Simulation summary

According to r²SCAN+rVV10, Zn3In6P8 in I-4m2, No. 119 has a density of 4.77 g/cm³, an energy above competing phases of 58 meV/atom, a cohesive energy of 3.17 eV/atom and a states at Fermi level of 0.06 per eV per atom.

According to HSE06, CsBOTe in R-3c, No. 167 has a calculated least direct gap of 3.62 eV and a calculated band gap with spin-orbit coupling of 3.56 eV.

At the r2SCAN level, ScNi4Cu in F-43m, No. 216 shows an energy of formation of -0.27 eV per atom.

According to HSE06+D3, AgRe8Te8Se8Cl31 in P1, No. 1 has a calculated band gap of 2.55 eV.

At the HSE06 level, KSiH3S in P21/c, No. 14 shows a net moment of 0.00 μB per atom.

At the HSE06 level, Tl4MoO5 in I-4, No. 82 shows a calculated band gap of 2.59 eV.

At the r2SCAN level, Zr2Si3S in Cmcm, No. 63 shows a bulk modulus of 134 GPa.

According to r2SCAN, HoCuO2 in P21/c has a density of 7.98 g/cm³.

According to r2SCAN, NiPd3Hg4 in P4/mmm has a shear modulus of 33 GPa and a Young's modulus of 90 GPa.

At the PBEsol level, Ti5Te8 in R3 shows a net moment of 0.00 μB per atom.

At the r2SCAN level, Y3Ge5Br in Pmmn, No. 59 (element: Ge) shows a mean screening shift of Ge 3d5/2 of -0.31 eV.

According to r2SCAN, a Ti2Fe3Zn(01-11) slab in P-3m1, No. 164 has a work function of 3.62 eV.

At the band alignment in G0W0 (on r²SCAN's bands) level, a RaBa(O2)2(001) slab in P4/nmm, No. 129 shows an ionisation energy by G0W0 at the most stable face of 5.91 eV and an electron affinity by G0W0 of 1.06 eV.

At the r²SCAN+rVV10 level, Ba2Ca6Rh in Fm-3m shows a shear modulus of 8 GPa and a Young's modulus of 20 GPa.

At the r2SCAN level, Sr2Gd5As3Te4 in I4/mmm, No. 139 shows a volume of 30.0 Å³ per atom.

At the r2SCAN level, MgHf7S12 in C2 (no spin) shows a volume of 20.0 Å³ per atom.

At the r²SCAN+U level, V2WO8 in P-3m1, No. 164 shows a volume of 14.3 Å³ per atom.

At the r²SCAN+rVV10 level, arsenopyrite-type RuSbS shows a bulk modulus of 148 GPa.

At the r²SCAN+rVV10 level, CuHg2Be2GaTe6 in P21, No. 4 shows a bulk modulus of 53 GPa.

According to r2SCAN, a BaIr2P2(110) slab in C2/c, No. 15 has a work function of 2.41 eV.

At the HSE06 level, CuBS2 in Pna21, No. 33 shows a calculated least direct gap of 3.50 eV. Experiment gives CuBS2 (I-42d) an optical gap of 3.61 eV (at an unstated temperature, by diffuse reflectance, on a powder).

At the HSE06 level, Hf4Zr3SbO16 in P1 shows a calculated band gap of 2.56 eV.

According to r2SCAN, Pr2SiO4Te in P21/c has a shear modulus of 39 GPa and a Young's modulus of 100 GPa.

According to r2SCAN, KBa3Hf2TaO10 in P4/mmm, No. 123 has a net moment of 0.00 μB per atom.

At the PBEsol level, Tl2Cu5Te5 in Cmcm, No. 63 shows a volume of 23.7 Å³ per atom.

At the r²SCAN, with faces that a learned potential relaxed and DFT didn't level, Mg4IrGeB2 in I4/mcm, No. 140 (face: (0 0 1)) shows a formation energy of a 5 nm particle, from slabs that a learned potential relaxed and DFT didn't of -0.078 eV per atom.

According to r2SCAN, Ni6GaO8 in Fm-3m, No. 225 has a volume of 9.4 Å³ per atom.

According to r²SCAN+U+rVV10, CuS4O13 in P-1, No. 2 has an energy of formation of -1.25 eV per atom.

At the r2SCAN level, Sc27GeN24 in P4mm, No. 99 shows a mean surface energy of the equilibrium shape of 0.95 J/m², a share of the equilibrium shape on its main form of face of 52 %, a flatness of the equilibrium shape of 2.15, an elongation of the equilibrium shape of 1, a sphericity of the equilibrium shape of 0.75 and a formation energy of a 5 nm particle of -1.901 eV per atom.

At the r2SCAN level, CuNb3O8 in Cmcm shows an energy of formation of -2.54 eV per atom.

According to HSE06, Li2CuAlP2 in P-4m2, No. 115 has a net moment of 0.00 μB per atom.

According to HSE06, Mn3Al2Si3O12 in Ia-3d, No. 230 has a net moment of 0.00 μB per atom.